Simulation summary

r²SCAN gives Mg<sub>2</sub>MnAu<sub>3</sub>Sb<sub>3</sub> (Imm2, orthorhombic) a site magnetic moment (max.) of 4.37 μB, a saturation magnetisation μ_0M_s of 0.00 T, an abs((N_↑ − N_↓)/(N_↑ + N_↓)) at E<sub>F</sub> of 0.00 % and an energy gain of the FM state over the most stable alternative spin configuration of -10 meV per magnetic atom.

a model fitted to full electron-phonon transport (PBEsol, on bands fitted to HSE06's, with spin-orbit coupling) gives sulvanite-type Cu<sub>3</sub>TaSe<sub>4</sub> (carriers: holes) a maximum p-type power factor (direction-averaged, from a model fitted to full matrix elements) of 32 μW/(cm K²).

r²SCAN gives Ti<sub>4</sub>Nb<sub>3</sub>Ni (P4/mmm, tetragonal) a cell volume per atom of 16.4 Å^3/atom.

r²SCAN+rVV10 gives Mg3Sb2 (P-3m1) an a-axis lattice thermal conductivity at 300 K (r2SCAN, phonon BTE) of 1.54 W/mK, a phonon thermal conductivity along b at 300 K from r²SCAN Boltzmann transport calculations of 1.54 W/mK, a r2SCAN BTE lattice thermal conductivity along c at 300 K of 1.57 W/mK, a r2SCAN BTE mean free path Λ<sub>50</sub> at 50% thermal conductivity accumulation at 300 K of 7.5 nm, a direction-averaged phonon thermal conductivity of the isotopically pure crystal at 300 K from the Boltzmann transport equation with r2SCAN of 1.57 W/mK and a four-phonon scattering rate of heat-carrying phonons normalized to their total rate at 300 K (Boltzmann equation, r2SCAN functional) of 13.9 %. In the lab, it shows a thermal conductivity of 1.55 W/(m K) (single crystal, in the basal plane, steady state below 300 K) and a thermal conductivity of 1.4 W/(m K) (300 K, lattice part, undoped p-type, approximate).

r²SCAN gives NiMn<sub>2</sub>Se<sub>4</sub> (Fd-3m, cubic) a cell volume per atom of 20.0 Å^3/atom.

r²SCAN+rVV10 predicts that Lu2SeS2 (Immm) has a shear modulus G of 35 GPa and an E of 87 GPa.

r²SCAN, of the electrons alone, at long wavelengths gives GaVO<sub>4</sub> (Pa-3, cubic) a birefringence δ of 0.000 and a refractive index (RI) of 1.776.

r²SCAN predicts that Nb<sub>17</sub>Mo<sub>14</sub>O<sub>16</sub> (P4/mmm, tetragonal) (without spin polarization) has a density of 8.30 g/cm³, an atomization energy per atom of 6.45 eV per atom and a density of states at the Fermi level of 0.423 per eV per atom.

LDA against the same mixture relaxed again predicts that NiGeO<sub>3</sub> (P2<sub>1</sub>/c, monoclinic) (compare: mixture) has an energy above the competing phase assemblage in the local-density approximation of 85 meV/atom.

HSE gives AuAlO2 (R-3m) a computed direct gap E<sub>g</sub>^dir of 2.69 eV, a density of 9.56 g/cm³ and an energy above the lowest-energy combination of other phases of 43 meV/atom.

r²SCAN+U predicts that Na<sub>3</sub>CaFe<sub>2</sub>(PO<sub>4</sub>)<sub>3</sub> (R-3c, rhombohedral) (remark: without LO-TO splitting) has a highest optical phonon frequency at Γ of 1138 cm^-1.

DD-r²SCANH with r²SCAN's spin-orbit coupling predicts that Rb<sub>8</sub>AuIn<sub>11</sub> (P6<sub>3</sub>/m, hexagonal) has a computed energy gap of 1.06 eV.

r²SCAN predicts that Cd<sub>2</sub>Hf(CN<sub>2</sub>)N<sub>2</sub> (P-3m1, trigonal) has an electron DOS mass of 0.39 mₑ, a density of states effective mass of holes m<sub>dh</sub> of 1.97 mₑ, a closest approach in energy of the next band to the lowest conduction band in the vicinity of the CBM of 1.67 eV, a minimum directional electron effective mass of 0.32 mₑ, an electron effective mass in the heaviest direction of 0.47 mₑ and an abs(E<sub>c</sub>↑ − E<sub>c</sub>↓) of 0.00 eV.

r²SCAN+rVV10 predicts that a (101)-oriented AgCuMgGeTe<sub>4</sub> surface (I-4, tetragonal) (remark: may be polar) has a surface energy σ of 0.51 J/m2.

Boltzmann equation in r²SCAN predicts that hexagonal Y<sub>2</sub>O<sub>2</sub>S (P-3m1, trigonal) (temperature: 300, grain: 20) has an average lattice thermal conductivity at 300 K from the Boltzmann transport equation with r2SCAN of 15.85 W/mK, a smallest principal value of the lattice thermal conductivity tensor at 300 K from the Boltzmann transport equation with r²SCAN of 12.54 W/mK, a ratio of maximum to minimum directional lattice thermal conductivity at 300 K from the Boltzmann transport equation with the r2SCAN functional of 1.40, an average relative linewidth ⟨Γ/ω⟩ at 300 K from the r2SCAN phonon Boltzmann equation of 1.07 %, a relative coherence contribution to the lattice thermal conductivity at 300 K (BTE, r2SCAN) of 0.78 % and a direction-averaged κ<sub>L</sub> (r2SCAN, 300 K, 20 nm grains) of 5.3 W/mK.

r²SCAN gives LiGa<sub>2</sub>Ge<sub>2</sub> (P3m1, trigonal) a cell volume per atom of 19.5 Å^3/atom.

r²SCAN predicts that the (011) surface of Bi2O(SeO4)2 (P-1) has a surface energy σ of 0.23 J/m2.

strained cells' levels (r²SCAN, without spin-orbit coupling) predicts that Ag2AuGe2Si3P6 (Cm) has a DP constant for holes of 2.6 eV.

HSE predicts that Ba<sub>4</sub>AlVO<sub>8</sub> (Pc, monoclinic) has a computed energy gap of 4.09 eV.

r²SCAN gives MgBe<sub>2</sub>S<sub>3</sub> (Cc, monoclinic) an a-axis lattice thermal conductivity at 300 K (r2SCAN, phonon BTE) of 22.37 W/mK, a phonon thermal conductivity along b at 300 K from r²SCAN Boltzmann transport calculations of 22.10 W/mK, a r2SCAN BTE lattice thermal conductivity along c at 300 K of 22.26 W/mK, a r2SCAN BTE mean free path Λ<sub>50</sub> at 50% thermal conductivity accumulation at 300 K of 120.2 nm, a direction-averaged phonon thermal conductivity of the isotopically pure crystal at 300 K from the Boltzmann transport equation with r2SCAN of 22.73 W/mK and a four-phonon scattering rate of heat-carrying phonons normalized to their total rate at 300 K (Boltzmann equation, r2SCAN functional) of 4.1 %.

r²SCAN predicts that YZn<sub>5</sub> (P6/mmm, hexagonal) has a cell volume per atom of 16.6 Å^3/atom. Measurements on YZn5 (P6/mmm) find a volume of 17.00 Å³/atom (diffraction).

r²SCAN predicts that LuHfZnGa<sub>3</sub>Al<sub>10</sub> (P4mm, tetragonal) has a minimum over directions of the r2SCAN phonon-limited resistivity ρ at 300 K of 10.03 μΩ cm, a r2SCAN electrical resistivity anisotropy ratio (max/min) of 2.55, a Ziman resistivity ρ<sub>e</sub>-ph at T = 77 K (r²SCAN) of 1.53 μΩ cm, a temperature coefficient of the phonon-limited resistivity at 300 K in r2SCAN of 0.384 % per K, a Drude relaxation time at 300 K (r2SCAN) of 11.8 fs and an unscreened plasma frequency ω<sub>p</sub> from the r²SCAN functional of 5.75 eV.

r²SCAN gives WO<sub>3</sub> (R3c, rhombohedral) a compression modulus of 40 GPa. Measurements on WO3 (P21/c) find a bulk modulus of 27 GPa.

r²SCAN+rVV10 gives thortveitite-type Sc<sub>2</sub>Si<sub>2</sub>O<sub>7</sub> a density of 3.41 g/cm³, an energy above the lowest-energy combination of other phases of -34 meV/atom and an atomization energy per atom of 6.95 eV per atom. Experimentally, it has a density of 3.3 g/cm³ (thortveitite).

HSE gives CuGa(CN)<sub>4</sub> (P-43m, cubic) a computed direct gap E<sub>g</sub>^dir of 5.76 eV and a computed E<sub>g</sub> (with SOC) of 5.57 eV.

r²SCAN predicts that Zr<sub>2</sub>GaN (P6<sub>3</sub>/mmc, hexagonal) (spin-orbit: if heavy) has a r2SCAN resistivity of a square wire of width 8 nm at 300 K, including any spin-orbit correction of 44.1 μΩ cm.

r²SCAN predicts that LaSiAsP2 (Pna21) has a shear modulus G of 42 GPa and an E of 103 GPa.

HSE predicts that BePt<sub>2</sub>O<sub>5</sub> (Cmcm, orthorhombic) has a magnetic moment of 0.00 μB/atom.

r²SCAN predicts that LuY<sub>2</sub>ScGa<sub>2</sub>Sb<sub>2</sub>O<sub>14</sub> (C2/m, monoclinic) has a cell volume per atom of 11.7 Å^3/atom.

Meep, on r²SCAN gives TiTaB2 (Amm2) a dense-line contrast of the mask of 96.2 % and a two-pitch best-focus delta of the mask of 5.8 nm.

GGA-PBEsol predicts that Cu3Pt6SiB3S14 (P2221) has a density of 6.97 g/cm³ and an energy above the lowest-energy combination of other phases of 25 meV/atom.

r²SCAN gives Sr<sub>2</sub>EuNb<sub>4</sub>O<sub>8</sub>Te (P2<sub>1</sub>/m, monoclinic) a compression modulus of 119 GPa.